First-principles data

According to GGA-PBEsol, a neutral Al antisite on the Na site (Al_Na) in α-sodium aluminium hydride (60-atom cell) has a calculated widest gap near the Fermi level of 1.978 eV and a calculated gap between filled and empty levels of 1.978 eV. According to DD-r2SCANH, the francium magnesium sulfide Fr2MgS2 (Ibam, No. 72) has a calculated widest gap near the Fermi level of 4.274 eV and a calculated gap between filled and empty levels of 4.274 eV. According to LDA, germanium(IV) nitride (Ge3N4) (I4_1/amd, No. 141) has a calculated widest gap near the Fermi level of 2.037 eV and a calculated gap between filled and empty levels of 2.037 eV. At the HSE level, silver indium telluride (AgInTe2) (I-42d, No. 122) shows a calculated widest gap near the Fermi level of 0.945 eV and a calculated gap between filled and empty levels of 0.945 eV. As measured, it has a band gap of 0.96 eV (chalcopyrite). According to B3PW91, a Pt dopant on an Al site (Pt_Al) (6-fold site) in sillimanite (Al2O5Si) (Pnma, No. 62) (1 in 8) has a calculated widest gap near the Fermi level of 2.902 eV, a calculated gap between filled and empty levels of 2.902 eV, a net spin moment of the cell of 1 μB and a largest spin moment on one atom of 0.681 μB. When undoped Al2O5Si (Pnma) is measured, the band gap is 9.1 eV (single crystal, XPS valence edge plus core-level electron energy loss onset). At the r2SCAN+rVV10 level, a neutral S vacancy defect (Vac_S) (site 4 of 4) in GeSSeSn (Pm, No. 6) (32-atom cell) shows a calculated widest gap near the Fermi level of 0.375 eV and a calculated gap between filled and empty levels of 0.375 eV. According to HSE, Mo2S3Te (Pmc2_1, No. 26) has a calculated widest gap near the Fermi level of 1.248 eV and a calculated gap between filled and empty levels of 1.248 eV. According to GGA-PBEsol, a Cd dopant on a Cu site (Cd_Cu) in potassium sodium copper arsenide KNaCuAs (P2_1/m, No. 11) (1 in 8) has a calculated widest gap near the Fermi level of 0.687 eV and a calculated gap between filled and empty levels of 0.000 eV. According to LDA, a neutral Sn vacancy defect (Vac_Sn) in Pt3S4Se4Sn (P3m1, No. 156) (48-atom cell) has a calculated widest gap near the Fermi level of 0.234 eV and a calculated gap between filled and empty levels of 0.000 eV. At the DD-RSH-CAM level, a neutral Se antisite on the S site (Se_S) (site 2 of 2) in Hf3S2Se6Zr (P3m1, No. 156) (36-atom cell) shows a calculated widest gap near the Fermi level of 1.128 eV and a calculated gap between filled and empty levels of 1.128 eV. At the DD-PBE0 level, the magnesium zinc tin arsenide MgZnSn2As4 (I-4, No. 82) shows a calculated widest gap near the Fermi level of 0.608 eV and a calculated gap between filled and empty levels of 0.608 eV. At the r2SCAN+rVV10 level, a neutral Rb vacancy defect (Vac_Rb) in rubidium sodium rhodium bromide Rb2NaRhBr6 (P-3m1, No. 164) (30-atom cell) shows a calculated widest gap near the Fermi level of 1.618 eV and a calculated gap between filled and empty levels of 0.000 eV. At the HSE06+D3(BJ) level, a neutral S vacancy (site 2 of 3) in Hf2SnS3Se3 (P3m1) (63-atom cell) shows a calculated widest gap near the Fermi level of 0.998 eV and a calculated gap between filled and empty levels of 0.998 eV. At the TASK level, zirconium triiodide (ZrI3) (P-31m, No. 162) shows a calculated widest gap near the Fermi level of 0.756 eV and a calculated gap between filled and empty levels of 0.000 eV. At the SG4 level, Al4As3Sb (Cm, No. 8) shows a calculated widest gap near the Fermi level of 0.988 eV and a calculated gap between filled and empty levels of 0.988 eV. According to r2SCAN+D3(BJ)-ATM, a Sr dopant on a Rb site (Sr_Rb) in rubidium sodium magnesium phosphide RbNaMg2P2 (P4mm, No. 99) (1 in 8) has a calculated widest gap near the Fermi level of 1.772 eV and a calculated gap between filled and empty levels of 0.000 eV. At the r2SCANh level, a neutral Te vacancy defect (Vac_Te) in HgSe2TeZn2 (P3m1, No. 156) (24-atom cell) shows a calculated widest gap near the Fermi level of 1.643 eV and a calculated gap between filled and empty levels of 1.643 eV. At the vdW-DF2 level, a neutral P antisite on the As site (P_As) in AsCs2PSr2 (P4mm, No. 99) (24-atom cell) shows a calculated widest gap near the Fermi level of 0.798 eV and a calculated gap between filled and empty levels of 0.798 eV. At the HSE level, the lanthanum indium bismuth selenide LaIn2BiSe4 (P2/m, No. 10) shows a calculated widest gap near the Fermi level of 0.416 eV and a calculated gap between filled and empty levels of 0.416 eV. At the HSE level, an O dopant on a C site (O_C) (5-fold site) in magnesium sesquicarbide (Mg2C3) (Pnnm, No. 58) (16.7% O) shows a calculated widest gap near the Fermi level of 1.764 eV and a calculated gap between filled and empty levels of 1.764 eV. At the r2SCAN+rVV10 level, Br substituting for Se (next to 1 Cu and 3 Mn) in NaCuMnSe2 (Cm) (1 in 12) shows a calculated widest gap near the Fermi level of 0.524 eV and a calculated gap between filled and empty levels of 0.524 eV. At the HSE level, a Zn dopant on a Ga site (Zn_Ga) in silver gallium diselenide (AgGaSe2) (P-4m2, No. 115) (1 in 8) shows a calculated widest gap near the Fermi level of 0.957 eV and a calculated gap between filled and empty levels of 0.000 eV. In the lab, undoped AgGaSe2 (chalcopyrite, I-42d) shows a band gap of 1.8 eV (298 K). At the HSEsol level, Sb substituting for As in chalcopyrite MgSiAs2 (I-42d) (1 in 32) shows a calculated widest gap near the Fermi level of 1.721 eV and a calculated gap between filled and empty levels of 1.721 eV. When undoped MgSiAs2 (I-42d) is measured, the band gap is 1.83 eV. According to SCAN+rVV10, a neutral Se vacancy (site 1 of 6) in WMo3S2Se6 (Pm) (24-atom cell) has a calculated widest gap near the Fermi level of 0.379 eV and a calculated gap between filled and empty levels of 0.379 eV.